Calculated properties

Formula	Symmetry	Method	Calculated widest band gap in the vicinity of the Fermi level [eV]	Calculated gap between the highest occupied and lowest unoccupied levels [eV]	expt.
wurtzite AlN	-	PBE	4.166	4.166	band gap 6.2 eV (wurtzite, 300 K, direct)
Mo2Se3Te	Pmn21	LDA	0.653	0.653	Mo2Se3Te (alloy, P63/mmc): optical gap 1.42 eV (1 layer, photoluminescence peak)
ordered W0.5Mo0.5SSe	P-6m2, hexagonal	HSE06@PBE	1.428	1.428	W0.5Mo0.5SSe (alloy, P63/mmc): optical gap 1.74 eV (nanostructure, UV-Vis absorbance)
monoclinic HfO2	-	PBEsol	3.924	3.924	band gap 5.7 eV (monoclinic)